Computed values

According to SevenNet-l3i5 (machine-learned potential), MgIr₂Sn₂ in Pmmn, no. 59 has an average volume per atom of 19.3 A^3/atom.
According to SevenNet-l3i5 (machine-learned potential), Rb₃SbBr₆ in Fm-3m, no. 225 (pressurized to 6 GPa) has an average volume per atom of 34.7 A^3/atom.
At the HSE06+D3 level, WMo₂Se₆ in P-6m2, no. 187 shows an average volume per atom of 20.8 A^3/atom.
According to PET-OMat-S (machine-learned potential), LaLiCu2Ni2 in P-3m1 has an average volume per atom of 15.8 A^3/atom.
According to r²SCAN, CaNi₂Sb₂ in I4/mmm, no. 139 has an average volume per atom of 20.2 A^3/atom.
According to PET-MAD-S 1.6 (machine-learned potential), TaNbWRu₃ in P4mm, no. 99 has an average volume per atom of 15.5 A^3/atom.
At the vdW-DF2 level, Rh₈Cu in I4/mmm, no. 139 (pressurized to 16 GPa) shows an average volume per atom of 14.1 A^3/atom.
At the GGA-PBEsol level, CeGa in Cmcm, no. 63 shows an average volume per atom of 24.1 A^3/atom.
According to r²SCAN, ZrPd₂Ga in P6₃/mmc, no. 194 has an average volume per atom of 17.1 A^3/atom.
According to DFT-LDA, Heusler MnCo₂Si (-2.4% equibiaxial strain in (001)) has an average volume per atom of 10.3 A^3/atom. Experiment gives unstrained MnCo2Si (Fm-3m) a volume of 11.09 Å³/atom (diffraction).
According to HSE06+D3, SnI₄ in I-42m, no. 121 has an average volume per atom of 51.6 A^3/atom. Experimentally, SnI4 (Pa-3) has a volume of 46.07 Å³/atom (diffraction).
According to HSE, Ni5GaP in P4/mmm (+1.6% biaxial strain in the (100) plane) has an average volume per atom of 11.4 A^3/atom.
According to r²SCAN, MnFeGe in Pmmn (at 6 GPa) has an average volume per atom of 12.8 A^3/atom.
At the PET-OMAD-S (machine-learned potential) level, PtF₄ in I4₁md, no. 109 shows an average volume per atom of 13.1 A^3/atom. Experiment gives PtF4 (Fdd2) a volume of 12.71 Å³/atom (293 K, diffraction).
According to GGA-PBEsol, TiFe₂Al in P4/mmm, no. 123 (-2.25% equibiaxial strain in (100)) has an average volume per atom of 11.7 A^3/atom.
At the r²SCAN level, V₇Mo₂ in C2/m, no. 12 (+2.25% equibiaxial strain in (100)) shows an average volume per atom of 14.1 A^3/atom.